- Sc2InGaAl2N6 in C2, #5: PET-OMat-S (machine-learned potential) cell volume per atom 10.5 Å³/atom
- WMoS3Te in P3m1, #156, neutral V_{S} center (site 6 of 6), 48-atom cell: PBE+D3(BJ) mean outward relaxation of the nearest neighbours around the defect -0.017 angstrom, maximum atomic displacement in the host lattice 0.054 angstrom
- BiSbSeTe2 in Cm, #8: DFT (PBEsol) E_f -0.22 eV atom⁻¹
- In8Te2Se5S in Pm, #6: MACE-MPA-0+D3(BJ) (machine-learned potential) shear modulus (VRH average) 13.57 GPa, aggregate Young's modulus Y (VRH) 34.49 GPa, Hill-averaged Poisson ratio 0.271
- L21 NbRu2Al: WC average DOS within approximately ±0.4 eV of the Fermi level 0.116 states/eV per atom
- Au (gold) in Fm-3m, #225, (1 1 1) slab, 11.8 Å film: r2SCAN meta-GGA computed band-gap energy 0.00 eV; vs measured: bulk Au (Fm-3m): band gap = 0 eV (a metal, no gap)
- In2GaAlN4 in Pm, #6: DFT-LDA cell volume per atom 12.9 Å³/atom
- ZrWS4 in P-6m2, #187: PBE+D3(BJ) lattice constant a 3.332 angstrom, lattice parameter c 12.07 angstrom
- CaCo2P2 in I4/mmm, #139: DFT (PBEsol) average DOS within approximately ±0.4 eV of the Fermi level 0.634 states/eV per atom, spin polarization near the Fermi level 14.08 %, highest spin magnetic moment among all atomic sites 0.510 μ_B; vs measured: ordered moment = 0.35 μB (single crystal, for Co, 4.2 K, zero-field 59Co NMR)
- ZnHgSTe in P3m1, #156: DFT (PBEsol) cell volume per atom 26.6 Å³/atom
- Li4Mg8GaAg3 in Pm-3m, #221: PET-MAD-S 1.6 (machine-learned potential) incompressibility 46 GPa
- YSc2In3N6 in C2/m, (100) surface, 20.9 Å film: DFT (PBEsol) γ_surf 1.20 J m⁻²
- WMoS3Se in Cm, sheet, 3 layers: PBE0@PBE computed E_g^dir 2.151 eV
- GeSiO4 in C2221, In substituting for Ge, 1 in 4: PBE+D3(BJ) net spin magnetization integrated over the cell 1 μ_B, highest spin magnetic moment among all atomic sites 0.146 μ_B
- Sc2InGaN4(1 1 0) surface in P4/mmm, #123, 4.5 Å film: DFT (PBEsol) electron affinity χ 3.80 eV
- Al4P3As(11-20) surface in R3m, #160, 5.9 Å film: DFT (PBE) γ_surf 0.89 J m⁻²